* CuFeHf4P2 (Pm, monoclinic), [001] axis strained uniaxially by +2%: DFT-PBEsol volume 16.1 Å³/atom
* Ge3SnS2Se2 (Pmm2): DFT-r2SCAN volume 23.3 Å³/atom
* GaSnAgF6 (P3, trigonal), +1.5% (0001) biaxial strain: r2SCAN+rVV10 volume 13.2 Å³/atom
* Sn3Pb3S2Te4 (P4mm, tetragonal): PET-OMat-S (machine-learned potential) volume 31.9 Å³/atom
* Pd (Fm-3m), +1.5% biaxial strain in the (111) plane: MEAM (force field) volume 14.9 Å³/atom; vs experimental value: unstrained Pd (Fm-3m): volume 14.75 Å³/atom (diffraction)
* Sr3Au2Sn3Pb (P-1), P1 order with 0% unlike pairs: DFT-r2SCAN (remark: doubtful: the cell's symmetry or starting geometry may have kept it from a lower structure) volume 29.3 Å³/atom
* Al5Co4Mo (P4/mmm, tetragonal), +1.2% (001) biaxial strain: DFT-PBEsol volume 12.1 Å³/atom
* Mg6Si2NF (Fm-3m, cubic): SG4 volume 15.4 Å³/atom
* Pb7SSe4Te2 (R-3m, rhombohedral): PET-OMat-S (machine-learned potential) volume 31.1 Å³/atom
* CuRbCs4Sb2 (R-3m, rhombohedral), [1-100] axis strained uniaxially by +1%: DFT-HSE06 volume 45.1 Å³/atom
* ordered Ge0.25Sn0.75O2 (P2/m, monoclinic): rigid-ion Morse (force field) volume 11.3 Å³/atom
* C9H3Cl2NO2S (C2/c), at 3 GPa: r2SCAN+D4 volume 11.2 Å³/atom; vs experimental value: C9H3Cl2NO2S (C2/c) at ambient pressure: volume 13.11 Å³/atom (120 K, diffraction)